DFT results

crystal	space group	case	theory	remark	result	experimental value
InGeSbTe$_{4}$	I-4m2	-	PET-OMat-S (machine-learned potential)	-	lowest optical phonon at the zone centre (negative if imaginary) -79.95 cm⁻¹	-
RhCo	Cmcm	-	PET-OMat-S (machine-learned potential)	not the ground state	shear modulus (Hill average) 93.31 GPa; Young's modulus (Hill average) 236.1 GPa; Poisson's ratio (Hill average) 0.265; longitudinal speed of sound in a polycrystal 5.260 km/s; transverse speed of sound in a polycrystal 2.974 km/s; elastic Debye temperature 421.7 K	-
Sb2S3	-	sheet, +0.5% biaxial strain in its plane	DFT-PBEsol	-	energy relative to the unstrained cell 0.387 meV/atom; mean in-plane stress, positive in tension 0.509 N/m	-
WMoO$_{5}$	I4mm	-	DFT-PBEsol	-	density 4.847 g/cm³; mean distance to the nearest neighbour 1.869 Å; lattice constant a 5.226 Å; lattice constant c 9.025 Å; mean distance from the Mo site to its 5 nearest neighbours 1.888 Å	-
Cd2SeTe	R3m	-	SevenNet-l3i5 (machine-learned potential)	-	volume 33.1 Å³/atom	-
β-K2SO4-type dibarium silicate	-	-	HSE06@PBE	-	computed smallest direct gap 6.654 eV	-
Y4PSe3	Pm-3m	-	WC	-	density of states within about 0.2 eV of the Fermi level 0.400 states/eV per atom	-
ordered Mg$_{0.5}$Cd$_{0.5}$S	R-3m	at 4 gigapascals	DFT-PBE	without LO-TO splitting	highest zone-center phonon 291 cm-1	-
ordered Cd$_{0.8}$Zn$_{0.2}$S$_{0.6}$Se$_{0.4}$	R3m	under biaxial strain of +1.6% in the (0001) plane	Stillinger-Weber (force field)	-	volume 25.4 Å³/atom	-
hexagonal-diamond germanium	-	under biaxial strain of -2.4% in the (10-10) plane, other dimensions fixed	GFN1-xTB (tight binding)	without LO-TO splitting	highest zone-center phonon 253 cm-1	unstrained Ge (4-layer polytype, P63/mmc): highest zone-centre phonon = 299 cm⁻¹ (powder, Raman)
orthorhombic divanadium pentoxide	Pmmn	under biaxial strain of +0.5% in the (100) plane	DFT-PBE	-	volume 13.4 Å³/atom	unstrained V2O5 (Pmmn): volume = 12.65 Å³/atom (diffraction)
Sn$_{2}$NiCo	Pmm2	+1.2% axial strain in the [100] direction	DFT-PBE	-	volume 16.8 Å³/atom	-
TaNb4CrN6	P3m1	-0.8% uniaxial strain along [11-20]	DFT-r2SCAN	-	density of states within about 0.4 eV of the Fermi level 0.285 states/eV per atom; energy relative to the unstrained cell 1.220 meV/atom; uniaxial stress, positive in tension -4.496 GPa	-
ordered NbSe$_{1.5}$Te$_{0.5}$	P3m1	-	PBE+D3(BJ)	-	lattice constant a 3.472 Å; lattice constant c 12.46 Å; density 7.023 g/cm³; mean distance to the nearest neighbour 2.625 Å; shortest distance from Nb to its first shell of neighbours 2.581 Å; longest distance from Nb to its first shell of neighbours 2.789 Å	-
GaAuSe$_{2}$	P4/nmm	-	r2SCAN+rVV10	-	density of states within about 0.2 eV of the Fermi level 0.247 states/eV per atom	-
CuSeS	Pca21	+2% biaxial strain in the (001) plane	DFT-PBE	-	density of states within about 0.4 eV of the Fermi level 0.576 states/eV per atom; energy relative to the unstrained cell 4.067 meV/atom; mean in-plane stress, positive in tension 1.593 GPa	-